[the study of doping limits (r2SCAN, against HSE06's band edges)] NaZr5N7 in Cmcm: p-type doping limit above the valence-band top = 1.67 eV
[r²SCAN] Na₄CaPbIn₂SeS₇ in Pm, #6: formation energy = -1.14 eV per atom
[r²SCAN] ThOs₂P₂ in C2/c, #15, (100) slab: surface energy = 1.53 J/m²
[r2SCAN+rVV10] CdIn₂GeP₄ in Pmn2₁, #31, (210) slab: surface energy = 0.75 J/m²
[r²SCAN] La2CuAl3 in P6/mmm: magnetic moment = 0.00 μB per atom
[r²SCAN] CrNb2AsTe3 in P21/m: formation energy = -0.55 eV per atom
[LDA against the same mixture relaxed again] Fe₄BP₂ in I4/mcm, #140, compare: mixture: energy in LDA above the mixture of its competing phases = 109 meV per atom
[r²SCAN] Ag₈Al₆RhHfF₃₂ in P1̄, #2 (remark: the magnetic order is undecided): magnetic moment = 0.02 μB per atom
[r²SCAN] TbCrSi in Pnma, (201) surface: work function = 3.51 eV
[r²SCAN] Cr₃Mo₂O₁₂ in Pbcn, #60: formation energy = -2.09 eV per atom
[r²SCAN] ordered Hf₀.₂₅Zr₀.₇₅C in Cmmm, #65: density = 8.03 g/cm³, energy above competing phases = 2 meV/atom, cohesive energy = 7.76 eV/atom, states at Fermi level = 0.12 per eV per atom
[r²SCAN] Ge₃Sb₂O₉ in P6₃/m, #176: volume = 15.2 Å³ per atom; vs experiment: volume 14.83 Å³/atom (diffraction)
[r²SCAN] Zr₂GaSb₃ in P4̄m2, #115, (001) slab: surface energy = 0.78 J/m²
[r²SCAN] NH₄AgZn₂F₆ in Pmn2₁, #31, (010) slab: ionization energy = 6.84 eV
[r2SCAN+U] Ca₇Cu₈NiO₁₆ in Amm2, #38: largest atomic moment = 1.69 μB, lead of parallel spins over the best other order = -64 meV per magnetic atom
[r²SCAN] Ag5Ga4Te9 in C2: magnetic moment = 0.00 μB per atom
[r2SCAN+rVV10] Li₂ZnSnSe₄ in I4̄, #82: shear modulus = 16 GPa, Young's modulus = 43 GPa
[r²SCAN] TiFe₄Si₃ in Im3̄m, #229: bulk modulus = 264 GPa
[r²SCAN] AgZnMn₄Se₈ in F4̄3m, #216: elongation of the equilibrium shape = 1, flatness of the equilibrium shape = 1, mean surface energy of the equilibrium shape = 0.44 J/m², formation energy of a 5 nm particle = -0.608 eV per atom, sphericity of the equilibrium shape = 0.95
[the study of doping limits (r2SCAN, against HSE06's band edges)] Sc2OSe2 in C2/m: n-type doping limit below the conduction-band bottom = -0.70 eV, p-type doping limit above the valence-band top = -0.04 eV
[r²SCAN] CaY₇Bi₈ in Fm3̄m, #225: calculated band gap = 0.00 eV
[r²SCAN] ZrGaAl₂ in I4/mmm, #139, (112) slab: work function = 3.79 eV
[r²SCAN] Sc₂Rh₃Si₂ in Ibam, #72: density = 7.02 g/cm³, energy above competing phases = 74 meV/atom, cohesive energy = 5.85 eV/atom, states at Fermi level = 0.59 per eV per atom
[r²SCAN] Ni13OsZn6Ga4 in P1: shear modulus = 69 GPa, Young's modulus = 185 GPa